Task: estimate the DFT-r2SCAN result for Zr4Al intermetallic (I4/m, tetragonal).
Answer: volume 21.7 Å³/atom

Task: estimate the WC result for BaPbRhGe2 (barium lead rhodium germanide) (Fmm2, orthorhombic).
Answer: volume 23.6 Å³/atom

Q: What does PET-OMat-S (machine-learned potential) give for lanthanum monogermanide (LaGe) (Cmcm, orthorhombic)?
A: The volume is 27.1 Å³/atom.
Experimentally, it has a volume of 26.46 Å³/atom (diffraction).

Task: estimate the PET-OMat-S (machine-learned potential) result for Sc2SnN (P63/mmc).
Answer: volume 17.2 Å³/atom

Task: estimate the DFT-HSE06 result for Y3PAs2 (C2/m, monoclinic).
Answer: volume 23.9 Å³/atom

Q: What does DFT-r2SCAN give for Ta4Ti3VFe4 intermetallic (P2/m, monoclinic) (remark: doubtful)?
A: The volume is 14.8 Å³/atom.

Task: estimate the DFT-r2SCAN result for Nb5Fe intermetallic (C2/m, monoclinic).
Answer: volume 16.9 Å³/atom

Task: estimate the BEEF-vdW result for Cd6Sn2TeSSe6 (Amm2, orthorhombic).
Answer: volume 25.6 Å³/atom

Q: What does DFT-r2SCAN give for Y3Cu3Al2In (Amm2)?
A: The volume is 19.7 Å³/atom.

Q: What does rev-vdW-DF2 give for Hf2TeSH2Br2 (Pm, monoclinic)?
A: The volume is 19.5 Å³/atom.

Task: estimate the DFT-HSE06 result for CaAl2Te4 (calcium aluminum telluride) (P4/nbm, tetragonal).
Answer: volume 31.6 Å³/atom

Q: What does DFT (LDA) give for AgRhAl4Cu4 intermetallic (P4/m, tetragonal)?
A: The volume is 12.8 Å³/atom.

Task: estimate the DFT-r2SCAN result for LiMg2InSe4 (lithium magnesium indium selenide) (Ama2, orthorhombic).
Answer: volume 26.2 Å³/atom

Q: What does PET-MAD-S 1.6 (machine-learned potential) give for Hg2MgSe2S (P1, triclinic)?
A: The volume is 27.3 Å³/atom.

Q: What does DFT-PBEsol give for AgZn2GaSe4 (silver zinc gallium selenide) (Fmm2, orthorhombic)?
A: The volume is 23.3 Å³/atom.

Task: estimate the DFT-PBEsol result for Ru4NiGe5 (ruthenium nickel germanide) (C2/m, monoclinic).
Answer: volume 13.4 Å³/atom

Task: estimate the PET-OMAD-S (machine-learned potential) result for Nb2WMo4 intermetallic (Fmm2, orthorhombic).
Answer: volume 15.9 Å³/atom

Task: estimate the DFT-PBEsol result for Sn2Zn2AgCu3S8 (P1, triclinic).
Answer: volume 20.2 Å³/atom

Task: estimate the DFT-r2SCAN result for Al2Ga3N2P3 (Cm, monoclinic).
Answer: volume 16.0 Å³/atom

Task: estimate the r2SCAN+rVV10 result for Zr3Ni4Si2 (P-62m).
Answer: volume 14.6 Å³/atom

Task: estimate the DFT-r2SCAN result for Ta5Pt3 intermetallic (Cmmm, orthorhombic).
Answer: volume 16.8 Å³/atom

Task: estimate the DFT-HSE06 result for Ta6CrGa intermetallic (Pm-3, cubic).
Answer: volume 17.2 Å³/atom

Q: What does r2SCAN+D3(BJ) give for Ga3In3STe5 (Cm, monoclinic)?
A: The volume is 31.4 Å³/atom.

Task: estimate the r2SCAN+SOC result for YSc4 intermetallic (I4/mmm, tetragonal).
Answer: volume 26.6 Å³/atom

Task: estimate the DFT-r2SCAN result for Pb2Cd2PAs3 (C2, monoclinic).
Answer: volume 29.2 Å³/atom

Task: estimate the DFT-r2SCAN result for Cs2RbCr3Se6 (cesium rubidium chromium selenide) (Cm, monoclinic).
Answer: volume 26.0 Å³/atom

Q: What does DFT (LDA) give for SrTeH6 (C2/m, monoclinic)?
A: The volume is 20.2 Å³/atom.

Task: estimate the PET-OMat-S (machine-learned potential) result for WRu3Si2 (P4/mmm).
Answer: volume 13.4 Å³/atom

Q: What does DFT-r2SCAN give for HgCu2GeS2Se2 (Fmm2, orthorhombic)?
A: The volume is 21.5 Å³/atom.

Task: estimate the DFT-r2SCAN result for TiMo8 intermetallic (C2/m, monoclinic).
Answer: volume 15.6 Å³/atom

Task: estimate the DFT-HSE06 result for Rb4Au2O (rubidium gold oxide) (C2/m, monoclinic).
Answer: volume 34.8 Å³/atom

Task: estimate the SevenNet-l3i5+D3(BJ) (machine-learned potential) result for Pb2Hf5ZrO14 (Pm).
Answer: volume 14.6 Å³/atom